{"compound": "tetragonal tantalum phosphide", "space_group": "I4_1md", "system": "ε_biax = -1.6% in the (001) plane", "method": "DFT-r2SCAN", "remark": "without LO-TO splitting", "maximum zone-center phonon frequency (no LO-TO splitting) [cm-1]": 416, "experiment": "unstrained TaP (I41md): highest zone-centre phonon 411 cm⁻¹ (single crystal, Raman at room temperature)"}